First-principles data

With HSE06 hybrid DFT, we obtain for tetragonal CaFeO2 (P4/mmm) (on the lattice of CaCuO2) a net magnetization of 1.00 μB per atom. With HSE06 hybrid DFT, we obtain for rhombohedral Ba2ScRuO6 (R-3m) (on the lattice of Ba2LaRuO6) a net magnetization of 0.30 μB per atom. Calculations on rhombohedral Y2VAu3 (R-3m) with r2SCAN meta-GGA yield a net magnetization of 0.66 μB per atom. Calculations on orthorhombic PtPdCoNi (Imma) with PBEsol+SOC yield a net magnetization of 0.86 μB per atom. With vdW-DF-C09, we obtain for A15 V3Al a net magnetization of 0.00 μB per atom. Calculations on Sr2MnSnO6 (I4/m) with AK13 yield a net magnetization of 0.30 μB per atom. With HSE06 hybrid DFT, we obtain for hexagonal VC2 (P6/mmm) (on the lattice of VB2) a net magnetization of 0.49 μB per atom. With r2SCAN meta-GGA, we obtain for tetragonal Fe4RuIrAl6 (I4/mmm) a net magnetization of 0.55 μB per atom. Calculations on Sr2MnZnO2Se2 (Cm) with HSE06 hybrid DFT yield a net magnetization of 0.00 μB per atom. Calculations on CrCoPt2 (P4/mmm) with MS-PBEl yield a net magnetization of 1.15 μB per atom. With DFT (PBEsol), we obtain for cubic Co3PtN (Pm-3m) a net magnetization of 0.99 μB per atom. Calculations on rhombohedral NiAg (R-3m) with r2SCAN meta-GGA (remark: doubtful) yield a net magnetization of 0.32 μB per atom. With optB86b-vdW, we obtain for orthorhombic Sc3Rh3Fe2CoCd3 (Imm2) a net magnetization of 0.32 μB per atom. With DFT-LDA, we obtain for hexagonal MnSn (P6/mmm) a net magnetization of 0.99 μB per atom. Calculations on Ba2ZnCuP2 (P-6m2) with DFT-LDA yield a net magnetization of 0.00 μB per atom. With AM05, we obtain for rhombohedral Mg2Co3Ga (R-3m) (-1% biaxial strain in the (0001) plane) a net magnetization of 0.63 μB per atom. Calculations on NiV2O6 (C2/m) with optB86b-vdW yield a net magnetization of 0.22 μB per atom. With DFT (PBEsol), we obtain for monoclinic Ca2HfVSb4 (P2/m) a net magnetization of 0.20 μB per atom. With r²SCAN+SOC, we obtain for perovskite SrFeO3 a net magnetization of 0.78 μB per atom. Experimentally, it has a saturation moment per atom of 0.7 μB (in a saturating field, 4 K, pulsed-field magnetization along [111]). With optB88-vdW+SOC, we obtain for rhombohedral Zr2VFe3 (R-3m) (at 8 GPa) a net magnetization of 0.39 μB per atom. Calculations on cubic Mn3Al (Fm-3m) with DFT (PBEsol) (remark: not the ground state) yield a net magnetization of 0.47 μB per atom. Calculations on NiMoO3 (R-3) with v2-sregTM yield a net magnetization of 0.21 μB per atom. Calculations on hexagonal CrCo5 (P-62m) (on the lattice of CrIr5) with DFT (PBEsol) (remark: doubtful) yield a net magnetization of 0.75 μB per atom. With r2SCAN meta-GGA, we obtain for tetragonal CuCoPd2As2 (P-4m2) a net magnetization of 0.17 μB per atom.